horváthite-(Y) (NaY(CO3)F2) by HSE06 → theoretical electronic band gap 7.3 eV
Ag3UI2F6 in C2/m by HSE06 → theoretical electronic band gap 2.9 eV
TlMgMnCl5 in C2/c by HSE06 → theoretical electronic band gap 5.2 eV
Ni2P5O16 in P2/c by HSE06 → theoretical electronic band gap 0.2 eV
Cm2SnI2 in P-3m1 by HSE06 → theoretical electronic band gap 0.3 eV
La2AlN3 in C2/c, #15 by HSE06 → theoretical electronic band gap 2.6 eV
K3LiPb2Sn2 in Cmcm, #63 by r²SCAN → theoretical electronic band gap 0.7 eV
Cs4CaMn3F12 in Im-3m by r2SCAN+U → theoretical electronic band gap 5.0 eV
G-phase Ti6Co16Si7 by r²SCAN → theoretical electronic band gap 0.0 eV
ScTaN2 in R3m, #160 by HSE06 → theoretical electronic band gap 0.3 eV
Sc6TaO12 in R-3, #148 by HSE06 → theoretical electronic band gap 0.0 eV
Ag6ClF7 in R3, #146 by HSE06 → theoretical electronic band gap 0.2 eV
gallium orthotantalate in I41md, #109 by r²SCAN → theoretical electronic band gap 2.9 eV; vs measured: GaTaO4 (P2/c): band gap = 4.61 eV (powder, diffuse reflectance)
NiPtGe2 in Pmc21, #26 by r²SCAN → theoretical electronic band gap 0.0 eV
aluminium orthovanadate in Pnc2, #30 by HSE06 → theoretical electronic band gap 3.3 eV
AgIn5Se4S4 in P-42m, #111 by GW (G0W0 from r2SCAN) → theoretical electronic band gap 1.4 eV